When SiSn in Cm (+2% biaxial strain in the (001) plane) is calculated with DFT-PBEsol, the volume is 21.4 Å³ per atom.
We ran PET-OMAD-S (machine-learned potential) on Sn in Pm-3m and found that its volume is 27.8 Å³ per atom. When Sn (I41/amd) is measured, the volume is 27.06 Å³/atom (298 K, diffraction).
When LaFe3Si2 in P6/mmm, no. 191 (-1.2% biaxial strain in the (0001) plane) is calculated with MACE-MPA-0 (machine-learned potential), the volume is 14.8 Å³ per atom.
When RbLaAsCl in R3m, no. 160 is calculated with PET-OMAD-S (machine-learned potential), the volume is 32.5 Å³ per atom.
We ran DFT-PBEsol on silver orthoarsenate (Ag3AsO4) in P-43n, no. 218 and found that its volume is 14.1 Å³ per atom. Measurements on Ag3AsO4 (P-43n) find a volume of 14.31 Å³/atom (diffraction).
When Pt5RuGe2Si in Pm, no. 6 (-2% biaxial strain in the (100) plane) is calculated with DFT-PBE, the volume is 15.3 Å³ per atom.
When BiSbSe2Te in R3m, no. 160 is calculated with DFT (LDA), the volume is 28.3 Å³ per atom.
When Be3ZnO4 in Amm2 (+2.25% uniaxial strain along [010]) is calculated with MACE-MPA-0 (machine-learned potential), the volume is 8.8 Å³ per atom.
We ran optB88-vdW on Hf2Ni3Si4 in Cmce, no. 64 (+1% biaxial strain in the (001) plane) and found that its volume is 13.8 Å³ per atom.
We ran GFN1-xTB (tight binding) on InAl5P6 in Pmm2 and found that its volume is 22.3 Å³ per atom.
We ran CHGNet 0.3.0 (machine-learned potential) on BiRuO3 in R3c, no. 161 (remark: doubtful: it relaxed to a cell whose proportions differ from the given one's by over 8%) and found that its volume is 12.8 Å³ per atom.
When yttrium monoaluminate (YAlO3) in R-3, no. 148 (at 4 GPa) is calculated with AM05, the volume is 11.0 Å³ per atom. Experimentally, YAlO3 (P63/mmc) at ambient pressure has a volume of 12.34 Å³/atom (diffraction).
We ran DFT-PBEsol on Ag2MnSi in Fm-3m, no. 225 and found that its volume is 15.4 Å³ per atom.
We ran rVV10 on NbSTe in P-6m2 and found that its volume is 23.6 Å³ per atom.
We ran DFT-PBE on Sn3SiGe4 in Cm, no. 8 (-0.5% biaxial strain in the (001) plane) and found that its volume is 27.7 Å³ per atom.
When ZrZnSi in P-62m, no. 189 is calculated with DFT-r2SCAN, the volume is 16.5 Å³ per atom.
We ran rev-vdW-DF2 on Mg2Sb2O5 in P-3m1, no. 164 and found that its volume is 13.1 Å³ per atom.
We ran PBE+D3(BJ) on indium(II) sulfide (InS) in C2/m, no. 12 (at 1.5 GPa) and found that its volume is 21.6 Å³ per atom. When InS (Pnnm) at ambient pressure is measured, the volume is 23.29 Å³/atom (diffraction).
When InBN2 in R3 is calculated with PBE+D3(BJ), the volume is 12.4 Å³ per atom.
We ran MACE-MPA-0 (machine-learned potential) on InAlO3 in R32, no. 155 and found that its volume is 10.8 Å³ per atom.
When Ga2PAs in P3m1, no. 156 (P3m1 order with 33% unlike pairs) is calculated with PET-OMat-S (machine-learned potential), the volume is 22.3 Å³ per atom.
We ran SevenNet-l3i5 (machine-learned potential) on La5ScO9 in P3m1 and found that its volume is 15.8 Å³ per atom.
We ran PET-MAD-S 1.6 (machine-learned potential) on LiCu3 in I4/mmm, no. 139 and found that its volume is 11.5 Å³ per atom.
When SnSi3C2Ge2 in Pm, no. 6 (at 20 GPa) is calculated with DFT-PBEsol, the volume is 13.5 Å³ per atom.